r2SCAN+rVV10 predicts that potassium tetraiodozincate in P2_1 has a volume per atom of 39.8 Å³/atom. In experiments on SiO2 (P3221), the volume is 12.54 Å³/atom (diffraction). r2SCAN meta-GGA gives silica in Ia-3d a volume per atom of 14.4 Å³/atom. r2SCAN+rVV10 gives RbCu3Se2 in C2 a volume per atom of 20.1 Å³/atom. r2SCAN meta-GGA predicts that MgInAlS4 in Imma has a volume per atom of 20.4 Å³/atom. As measured, Cs2ZnBr4 (Pnma) has a volume of 38.24 Å³/atom (diffraction). r2SCAN+rVV10 gives cesium tetrabromozincate in Pnma a volume per atom of 36.8 Å³/atom. r2SCAN+U predicts that Fe2PtO5 in C2/c has a volume per atom of 10.7 Å³/atom. r2SCAN meta-GGA gives MnFe6Co2 in C2/m a volume per atom of 11.7 Å³/atom. r2SCAN meta-GGA gives ScReC2 in P6_3/mmc a volume per atom of 10.7 Å³/atom. HSE06 hybrid DFT predicts that Bi2SnS4 in Pnma has a volume per atom of 26.5 Å³/atom. r2SCAN meta-GGA gives Sr5Ge2N6 in C2/m a volume per atom of 17.7 Å³/atom. Experiment gives Sc2Co (I4/mcm) a volume of 19.04 Å³/atom (diffraction). r2SCAN meta-GGA gives Sc2Co in I4/mcm a volume per atom of 18.7 Å³/atom. When Cs2MgCl4 (Pnma) is measured, the volume is 34.72 Å³/atom (diffraction). r2SCAN meta-GGA predicts that Cs2MgCl4 in Pnma has a volume per atom of 35.0 Å³/atom. r2SCAN meta-GGA gives Sc3C4 in P2/c a volume per atom of 11.9 Å³/atom. r2SCAN meta-GGA gives ZrMo2N4 in Cc a volume per atom of 11.4 Å³/atom. r2SCAN+rVV10 predicts that chalcopyrite GaAlAs2 in I-42d has a volume per atom of 22.6 Å³/atom. r2SCAN+U+rVV10 gives SrNiO3 in R32 a volume per atom of 11.4 Å³/atom. r2SCAN meta-GGA predicts that W5B4C in P-4m2 has a volume per atom of 10.4 Å³/atom. vdW-DF-cx gives Cs2W3Mo3Te3Se3 in P-6 a volume per atom of 27.2 Å³/atom. r2SCAN meta-GGA gives Cs6Si43H6 in R32 a volume per atom of 20.8 Å³/atom. r2SCAN meta-GGA predicts that CeSbNTe2 in R-3m has a volume per atom of 27.1 Å³/atom. r2SCAN+rVV10 gives Pm3S4 in I-43d (without spin polarization) a volume per atom of 21.8 Å³/atom. r2SCAN meta-GGA gives YZnAl in P63/mmc a volume per atom of 20.6 Å³/atom. r2SCAN+U gives Cu2Ta4O11 in C2/c a volume per atom of 12.3 Å³/atom. In experiments on AuI (P42/ncm), the volume is 32.48 Å³/atom (diffraction). r2SCAN+D4 predicts that gold(I) iodide in Cmcm has a volume per atom of 34.6 Å³/atom. r2SCAN+rVV10 gives stannite Cu2CdSiTe4 in I-42m a volume per atom of 27.6 Å³/atom. In the lab, RbCuO2 (Cmcm) shows a volume of 19.50 Å³/atom (diffraction). r2SCAN+U gives RbCuO2 in Pmmm a volume per atom of 15.7 Å³/atom. r2SCAN meta-GGA gives ScTi3C4 in Pm-3m a volume per atom of 10.7 Å³/atom. DFT (PBEsol) predicts that TbCuGeH2 in P6_3/mmc has a volume per atom of 11.5 Å³/atom. r2SCAN meta-GGA predicts that Pt2Ag4Ga in I4/mmm has a volume per atom of 16.2 Å³/atom. In experiments on Cu2O (Pn-3m), the volume is 12.96 Å³/atom (diffraction). r2SCAN+U predicts that Cu2O in C2/m has a volume per atom of 12.7 Å³/atom. Experiment gives VF2 (P42/mnm) a volume of 12.44 Å³/atom (diffraction). r2SCAN meta-GGA gives vanadium(II) fluoride in Pbca a volume per atom of 11.6 Å³/atom. r2SCAN meta-GGA gives Cd3Ga2Si2As2P2S4 in P2 a volume per atom of 22.7 Å³/atom.